cubic CsPbCl3 by PBE → length of lattice vector a 5.725 angstrom, crystal density 3.950 g/cm^3, average distance from each atom to its closest neighbor 3.100 angstrom, minimum first-shell distance around Cs 4.049 angstrom, maximum first-shell Cs–neighbour separation r_max 4.049 angstrom [experiment: a = 5.605 Å (perovskite, high-temperature form, above 47 C), density = 4.168 g/cm³ (cubic perovskite, 323 K, X-ray)]
beta-LiAlH4, +1% axial strain in the [001] direction by PET-OMAD-S+D3(BJ) (machine-learned potential) → strain energy 0.125 meV per atom, longitudinal stress in uniaxial tension (+) or compression (−) 0.512 GPa
Ga3B3N4As2 in P3m1, in the Ga3B3N4P2 lattice by rev-vdW-DF2 → average distance from each atom to its closest neighbor 1.915 angstrom, average distance from the As site to its first coordination shell 2.723 angstrom
Zn2NiH4 in Cmmm by PBEsol → E_form 0.1 eV per atom
Ta3Al in Pm-3n by PBE (remark: doubtful: it includes the strain energy of another functional's geometry) → E_form -0.1 eV per atom [experiment: Ta3Al (phase not stated): formation enthalpy = -37.2 kJ/mol, or -0.0964 eV/atom (298 K, Knudsen effusion mass spectrometry)]
Ba2SrSi6 in P-3m1 by PBEsol → mean atomic volume 24 Å^3/atom
ScSb3SeTe5 in Pm by HSE06 → calculated Eg 0.7 eV
Zr2CS MAX phase by PBE → N(E) within ~0.2 eV of EF 0.195 states/eV per atom
hexagonal close-packed Ti, -1% (0001) biaxial strain by PBEsol → mean atomic volume 16 Å^3/atom [experiment: unstrained Ti (P63/mmc): volume = 17.64 Å³/atom (diffraction)]
TaSi2C3 in Imm2 by optB88-vdW → calculated Eg 0.0 eV
ZrMoSi in P-62m, in the ZrRuSi lattice by PBEsol → N(E) within ~0.2 eV of EF 0.974 states/eV per atom
MgHgI4 in P-4m2 by r2SCAN+D3(BJ) → calculated Eg^dir 2.199 eV
AgAl in P-6m2, +0.8% uniaxial strain along [0001] by PBE (remark: without LO-TO splitting) → maximum zone-center phonon frequency (no LO-TO splitting) 243 cm⁻¹
BaSr3F8 in R-3m, +1% (0001) biaxial strain by PBEsol → mean atomic volume 17 Å^3/atom
SbNi2GaO6 in R3 by PBE+U → length of lattice vector a 5.168 angstrom, unit-cell edge length c 13.83 angstrom
NaAgHgTe2 in P-4m2 by PET-OMAD-S (machine-learned potential) → lowest Γ-point phonon frequency excluding acoustic modes (imaginary reported as negative) 31.71 cm⁻¹
Ni3Cu3Sn2 in R-3m, at 15 GPa by PBE → length of lattice vector a 4.148 angstrom, unit-cell edge length c 20.33 angstrom, crystal density 9.931 g/cm^3, average distance from each atom to its closest neighbor 2.494 angstrom, minimum first-shell distance around Cu 2.458 angstrom, maximum first-shell Cu–neighbour separation r_max 2.911 angstrom
EuGa4 in I4/mmm by LAK (remark: doubtful) → N(E) within ~0.2 eV of EF 0.274 states/eV per atom, spin polarisation in the vicinity of the Fermi level 35.21 %
SrBi in Cmcm by PET-MAD-S 1.6 (machine-learned potential) (remark: doubtful: it relaxed to a cell whose proportions differ from the given one's by over 8%) → mean atomic volume 38 Å^3/atom
PbZrO3 in P4mm by MACE-MPA-0 (machine-learned potential) → mean atomic volume 15 Å^3/atom [experiment: PbZrO3 (Pbam): volume = 14.25 Å³/atom (300 K, diffraction)]
CdPb6Se2Te5 in R3m by PBE → mean atomic volume 43 Å^3/atom
Au4InBi in R3, -3% axial strain in the [0001] direction by PBEsol → length of lattice vector a 5.634 angstrom, unit-cell edge length c 13.16 angstrom, crystal density 15.31 g/cm^3, average distance from each atom to its closest neighbor 2.838 angstrom, minimum first-shell distance around In 3.021 angstrom, maximum first-shell In–neighbour separation r_max 3.604 angstrom
GaBP2 in R3m by PET-OMat-S (machine-learned potential) → E_form -0.2 eV per atom
PtCu in Cmmm by MACE-MPA-0 (machine-learned potential) → mean atomic volume 14 Å^3/atom
CeCuBi in F-43m by PET-OMat-S (machine-learned potential) → longitudinal wave velocity of the polycrystalline aggregate 3.326 km/s, S-wave velocity of the polycrystalline material 1.716 km/s, Debye temperature from elastic constants 193.2 K
Sc2Sn2O7 in Fd-3m by r2SCAN → electron effective mass 0.42 m_e
MoSTe in R3m by PET-OMAD-S+D3(BJ) (machine-learned potential) → lowest Γ-point phonon frequency excluding acoustic modes (imaginary reported as negative) 170.6 cm⁻¹
MgZn3O4 in Pm, under +4.5% shear between [100] and [001] by PET-MAD-S 1.6 (machine-learned potential) → strain energy 3.325 meV per atom, shear stress τ 1.909 GPa
Bi3SbS3Te3 in R3m by SevenNet-0+D3(BJ) (machine-learned potential) → mean atomic volume 28 Å^3/atom
fluorite-type SnO2 in Fm-3m by PBE → mean atomic volume 11 Å^3/atom [experiment: SnO2 (P42/mnm): volume = 11.92 Å³/atom (diffraction)]
CuZnH2 in P4/mmm by r2SCAN → mean atomic volume 9 Å^3/atom
Sb2STe2 in Cm, at 1.5 GPa by HSE06@PBE → calculated Eg^dir 0.375 eV